DFT results

potassium sodium chloride KNa2Cl3 (Immm, orthorhombic), (010) surface, 14.8 Å thin film
functional: DFT (PBEsol)
IP: 6.44 eV

zincblende boron phosphide (F-43m, cubic), (110) surface, 11.3 Å thin film
functional: PBEsol+D3(BJ)
IP: 5.53 eV

Sn3Ge2S7Se3, sheet
functional: DFT (PBE)
remark: doubtful
IP: 6.01 eV

NbMoS4 (Pmma), sheet, 1 layer
functional: PBE+D2
work function φ: 5.98 eV

ordered Sn2.5Ge0.5C2 (Cm, monoclinic), neutral C vacancy (V_C) (site 1 of 4), 30-atom supercell, referenced to the pure elements
functional: rVV10
remark: doubtful: a reported test of magnetic order or of stability may not show what is said of it
ΔEf: -2.58 eV

w-BN (P63mc), (11-20) surface, 6.4 Å film
functional: DFT (PBEsol)
electron affinity: 2.98 eV
experiment: BN (cubic, F-43m): electron affinity = -0.3 eV

Mg6S4TeSe (P3, trigonal)
functional: DFT (PBEsol)
me*: 0.23 mₑ

PtO2 (P63mc), sheet, 3 layers
functional: MACE-MPA-0+D3(BJ) (machine-learned potential)
cleaving energy: 0.77 J/m²

MgAl7 (R-3m), (11-20) surface, 7.2 Å film
functional: DFT (PBEsol)
work function φ: 3.92 eV

CsLiMoO4 (cesium lithium molybdate) (F-43m, cubic), Mg incorporated on the Li sublattice (Mg_Li), 1 out of 4
functional: r2SCAN+rVV10
theoretical widest DOS gap near the Fermi level EF: 4.654 eV
theoretical E_LUMO − E_HOMO: 0.000 eV
experiment: undoped CsLiMoO4 (F-43m): optical gap = 4.2 eV (single crystal, optical absorption edge)

yttrium nickel boride YNi4B (P6/mmm, hexagonal), Sc incorporated on the Y sublattice (Sc_Y) (18-fold site), doped with 16.7% scandium
functional: DFT (LDA)
electronic DOS in a window of about ±0.4 eV centered on the Fermi energy: 0.555 states/eV per atom

magnesium tin sulfide Mg2SnS3 (Immm, orthorhombic), (010) surface, 5.5 Å thin film
functional: DFT (r2SCAN)
electron affinity: 2.65 eV